Calculated properties

1. InCuFe₂Se₄ (indium copper iron selenide) (I4̄2m): MACE-MPA-0 (machine-learned potential) mean atomic volume 23.7 Å³/atom
2. intermetallic Nb₂RuCo₃ (R3̄m), (0001) plane strained biaxially by +1.5%: DFT-r2SCAN mean atomic volume 13.4 Å³/atom
3. intermetallic In₄Pd₆SnPb (C2/m): DFT-HSE06 mean atomic volume 18.1 Å³/atom
4. CdBiSeS (R3m): WC mean atomic volume 24.5 Å³/atom
5. intermetallic CeLaCd₃Pb₃ (P4̄m2), (100) plane strained biaxially by -1.2%: DFT-r2SCAN mean atomic volume 26.8 Å³/atom
6. PbZn3Te4 (I-42m): vdW-DF3-opt1 mean atomic volume 31.8 Å³/atom
7. Ta2TiSiC4 (P3m1), +1% biaxial strain in the (10-10) plane: DFT-r2SCAN mean atomic volume 13.0 Å³/atom
8. PtPd2Cu9 (I4/mmm), I4/mmm order with 56% unlike pairs: MACE-MPA-0 (machine-learned potential) mean atomic volume 12.9 Å³/atom
9. Ba₂LaRuO₆ (barium lanthanum ruthenium oxide) (R3̄), under uniaxial strain of -1.6% in the [11̄00] direction: SevenNet-l3i5 (machine-learned potential) mean atomic volume 16.1 Å³/atom; vs lab value: unstrained Ba2LaRuO6 (P-1): volume 15.59 Å³/atom (diffraction)
10. C₃₁H₁₆Br₂N₉ (P1̄): r2SCAN+D3(BJ) mean atomic volume 11.9 Å³/atom; vs lab value: volume 12.22 Å³/atom (293 K, diffraction)
11. HfPbO₄ (hafnium lead oxide) (Cmmm): DFT-PBEsol mean atomic volume 13.2 Å³/atom
12. InBi₃Se₂Te₄ (Imm2): DFT-PBEsol mean atomic volume 29.9 Å³/atom
13. W2Mo2CrC5 (Amm2), -1.5% biaxial strain in the (001) plane: DFT-r2SCAN mean atomic volume 9.8 Å³/atom
14. NaLi₃Au₄Br₈ (sodium lithium gold bromide) (R3̄m), (0001) plane strained biaxially by +1.2%: DFT-HSE06 mean atomic volume 30.0 Å³/atom
15. InAl₅As₄P₂ (P3m1), pressure: 4 GPa: DFT-HSE06 mean atomic volume 21.8 Å³/atom
16. intermetallic Ti₇Ni₆ (R3̄m): DFT-r2SCAN mean atomic volume 13.5 Å³/atom